Calculated properties

Within PBE+D3, the (0001) surface plane of corundum-type In₂O₃ (9.7 Å thick film) is found to have a valence band maximum below the vacuum level of 6.61 eV. Experimentally, In2O3 (Ia-3) has an ionisation energy of 8.15 eV. A neutral vacant molybdenum site (site 1 of 4) in Mo₄S₃Se₃Te₂ (space group Pm) (pure-element reservoirs, 24-atom supercell) was studied in LDA (remark: doubtful: it includes the strain energy of another functional's geometry), where its defect formation energy equals 5.52 eV. The (11-20) surface plane of ZrTiNbN₃ (space group P3m1) (9.3 Å thick film) was studied in PBEsol, where its mean nearest-neighbor separation equals 2.078 Å, its slab thickness d between the centres of the outermost atoms equals 7.711 Å and its minimum distance between any two atoms equals 1.941 Å. Within SCAN, the (001) surface plane of rock-salt SrTe (13.4 Å thick film) is found to have a calculated band gap Eg of 2.27 eV. Experimentally, bulk SrTe (Fm-3m) has a smallest direct gap of 3.6 eV (optical spectroscopy). Within LDA, the (100) surface of Cr3B4 (space group Immm) (5.8 Å film) (remark: doubtful: it includes the strain energy of another functional's geometry) is found to have a surface energy γ of 4.26 J/m2. The (010) surface plane of In₂Ga₃P₂As₃ (space group Imm2) (8.1 Å thick film) was studied in LDA, where its E_vac − E_CBM equals 4.22 eV. Cu3VSe2S2 (space group Cmm2) was studied in LDA (remark: doubtful: it includes the strain energy of another functional's geometry), where its formation energy equals -0.58 eV per atom. Within PBEsol, Cu₂FI (space group P3m1) is found to have a V/N of 18.5 A^3/atom. Within optB88-vdW, the (010) surface plane of orthorhombic PtSi (3.6 Å thick film) (remark: doubtful: it includes the strain energy of another functional's geometry) is found to have a surface energy γ of 1.18 J/m2. Within r2SCAN, the (111) surface plane of Cu₂O (space group Pn-3m) (9.8 Å thick film) is found to have an E_vac − E_CBM of 4.12 eV. In experiments on Cu2O (cuprite, Pn-3m), the electron affinity is 3.1 eV (300 K, approximate value). Zr substituting for Hf in Hf2Ti2AlN3 (space group P63/mmc) (25% Zr) was studied in PBE, where its near-Fermi-level density of states (DOS, window half-width ≈ 0.4 eV) equals 0.297 states/eV per atom. Within r2SCAN+rVV10, neutral tellurium on the antimony site in GeBi₂Sb₂Te₇ (space group P-3m1) (cell size N_atoms = 36) (remark: doubtful: the moment doesn't fit the electron count, so bands are partly filled on this k-mesh) is found to have a total magnetization of the cell of 0.556 μB and a max. atomic spin moment ms of 0.101 μB. Within PBE, neutral interstitial aluminum in Al₂GaP₃ (space group P3m1) (cell size N_atoms = 24) (remark: doubtful: the moment doesn't fit the electron count, so bands are partly filled on this k-mesh) is found to have a total magnetization of the cell of 0.609 μB and a max. atomic spin moment ms of 0.027 μB. Within PW91, the (010) surface plane of InAlGa₂S₆ (space group Cm) (3.7 Å thick film) is found to have a valence band maximum below the vacuum level of 5.46 eV. Ti₄TaSiGe₆ (space group P2) was studied in PBEsol, where its density equals 7.427 g/cm3, its mean nearest-neighbor separation equals 2.629 Å, its unit-cell edge length a equals 4.977 Å, its unit cell dimension b equals 8.441 Å, its c equals 5.068 Å and its β angle of the conventional unit cell equals 118.6 °. Within PBE, Nb is found to have a near-Fermi-level density of states (DOS, window half-width ≈ 0.4 eV) of 1.405 states/eV per atom.